DFT results

formula; symmetry; system; experiment; theory; remark; electron affinity [eV]
gallium antimonide-I(1 1 0) surface; -; thickness t = 4.3 Å; electron affinity 4.06 eV (single crystal, (110) face, photoelectric threshold minus gap); PBE+D3(BJ); -; 3.9
Ag3PS4; Pmn21; (100) surface, 3.8 Å film; -; PBE0@PBE; -; 2.9
orthorhombic cesium triiodide (CsI3); Pnma, No. 62; (0 0 1)-oriented surface, thickness t = 10.5 Å; -; PW91; -; 4.2
wurtzite indium nitride(11-20) surface; P63mc, No. 186; thickness t = 7.1 Å; InN (P63mc): electron affinity 5.8 eV (approximate); r²SCAN+D3(BJ); -; 4.8
tetragonal Cd2ZnS2Se(1 0 0) surface; I-4m2, No. 119; thickness t = 8.1 Å; -; r²SCAN+D4; -; 4.0
Mg2CdZnO4; P4mm; (110) surface, 11.0 Å film; -; DFT (PBE); -; 3.3
tetragonal Zn5S4Te(1 0 0) surface; I-4m2, No. 119; thickness t = 5.9 Å; -; DFT (PBEsol); doubtful: the cells may differ in a second way, such as a distortion that only some of them made, so their differences needn't come from the stated change; 3.7
2H-tungsten disulfide; P63/mmc, No. 194; two-dimensional structure, layer number N = 1; WS2 (R3m): electron affinity 3.62 eV (film, 1 layer, inverse photoemission with UPS); HSE06@PBE; -; 3.5